* ordered Ge0.75Si0.25O2 (R-3), -1.6% uniaxial strain along [1-100]: DFT-PBEsol mh* (harmonic average over directions) 0.901 m0, ΔE vs. the undeformed cell 3.091 meV per atom, stress along the uniaxial loading direction (positive for tension) -7.406 GPa
* Li2AgBi (Fm-3m): WC+SOC average DOS within approximately ±0.2 eV of the Fermi level 0.280 states/eV per atom, average band velocity magnitude at EF 7.503 10⁵ m/s
* zirconia (P42/nmc): DFT (LDA) (remark: doubtful: it includes the strain energy of another functional's geometry) energy difference ΔE with respect to the fluorite structure -8.85 meV per atom
* rutile SnO2 (P42/mnm): DFT (LDA) mh* (harmonic average over directions) 1.378 m0
* In3P2As (P3m1): DFT-PBE (remark: doubtful) Voigt–Reuss–Hill shear modulus 26.66 GPa, VRH Young's modulus 68.36 GPa, C11 93.39 GPa, C12 39.10 GPa, C13 26.35 GPa, C33 100.0 GPa
* Cd4SSeTe2 (P3m1), P3m1 order with 10% unlike pairs: SevenNet-l3i5 (machine-learned potential) total energy with respect to the P3m1 configuration with 20% unlike-atom pairs 0.372 meV per atom
* zinc selenide (Fm-3m): revTPSS average DOS within approximately ±0.2 eV of the Fermi level 0.230 states/eV per atom, average band velocity magnitude at EF 4.903 10⁵ m/s
* rhenium nitride tetrachloride (I4), +2.4% uniaxial strain along [001]: r²SCAN+rVV10 mean lateral strain ε_lat -0.653 %
* Al3PAsSb (Cm): DFT-PBE CBM effective mass 0.34 m0
* ZnNi3O4 (R-3m), +2% biaxial strain in the (0001) plane: mBJ maximum site-projected spin moment 1.731 μB
* Zr5CrSb9 (P4/n): DFT-PBE formation energy -0.47 eV per atom
* greenockite (cadmium sulfide), -0.8% biaxial strain in the (0001) plane: GW (G₀W₀@PBE) calculated bandgap 1.80 eV [measured: unstrained CdS (P63mc): band gap = 2.42 eV]
* Mn2FeV2O8 (Cmce): PBE+U maximum site-projected spin moment 4.570 μB
* ordered GeS0.5Se0.5 (Pmn21), -1.5% biaxial strain in the (010) plane: rev-vdW-DF2 volume per atom 21.8 A^3/atom
* In4AlN5 (R-3m): DFT-PBE (remark: doubtful: it includes the strain energy of another functional's geometry) formation energy 0.10 eV per atom
* lithium manganese silicate (Fmm2), +1% biaxial strain in the (100) plane, other dimensions held: DFT-PBEsol magnetic moment per atom 0.00 μ_B/atom